Formula  Symmetry  Case  Method  Remark  Result  measured
rhombohedral Tl3SbTe3  R3m  -  LDA  -  mean electron effective mass 0.19 electron masses  -
NbZrCN  R3m  at 5 GPa  GGA-PBE  -  density of states within about 0.2 eV of the Fermi level 0.331 states/eV per atom; mean Fermi velocity 6.634 10⁵ m/s  -
NaBi  P4/mmm  at 0.5 GPa  r²SCAN  -  volume 27.9 Å³ per atom  -
zincblende SnTe  -  -  rev-vdW-DF2  -  density 4.456 g/cm³; mean distance to the nearest neighbour 3.101 Å; lattice constant a 7.161 Å; shortest distance from Sn to another atom 3.101 Å  SnTe (cubic, Fm-3m): density = 6.45 g/cm³
tetragonal LaFeSi  I4_1md  -  SevenNet-0 (machine-learned potential)  doubtful: it relaxed to a cell whose proportions differ from the given one's by over 8%  formation energy -0.45 eV per atom  -
Mg2STe  P3m1  -  PBE0@PBE  -  calculated smallest direct gap 3.039 eV  -
tetragonal Ba2RuPbO6  P4/mmm  -  r²SCAN  -  formation energy -1.94 eV per atom  -
tetragonal PbTi2HfO6  P4/mmm  -  MACE-MPA-0 (machine-learned potential)  -  formation energy -2.52 eV per atom  -
trigonal In3ScAl2N6  P31m  -0.8% uniaxial strain along [11-20]  HSEsol  -  calculated smallest direct gap 2.204 eV  -
PbSe  -  2D sheet, +1% biaxial strain in its plane  LDA  -  calculated band gap 1.10 eV  -
rutile GeO2  P42/mnm  -  GGA-PBE  doubtful  elastic constant C33 500.9 GPa; elastic constant C44 129.5 GPa; Poisson's ratio (Hill average) 0.248; longitudinal speed of sound in a polycrystal 7.839 km/s; transverse speed of sound in a polycrystal 4.537 km/s; elastic Debye temperature 701.6 K  C33 = 599.4 GPa (single crystal, ultrasonics), C44 = 161.5 GPa (single crystal, ultrasonics), Poisson's ratio = 0.26 (tetragonal, isotropic average), longitudinal speed of sound = 8.56 km/s (rutile, 298 K), transverse speed of sound = 4.902 km/s (rutile, 293 K, Hill average of single-crystal elastic constants, ultrasonic pulse), Debye temperature = 870 K (tetragonal)
rhombohedral BAlSb2  R3m  -0.5% biaxial strain in the (0001) plane  GGA-PBE  -  lattice constant a 4.028 Å; lattice constant c 20.45 Å; density 4.877 g/cm³; mean distance to the nearest neighbour 2.401 Å; shortest distance from Al to its first shell of neighbours 2.580 Å; longest distance from Al to its first shell of neighbours 2.695 Å  -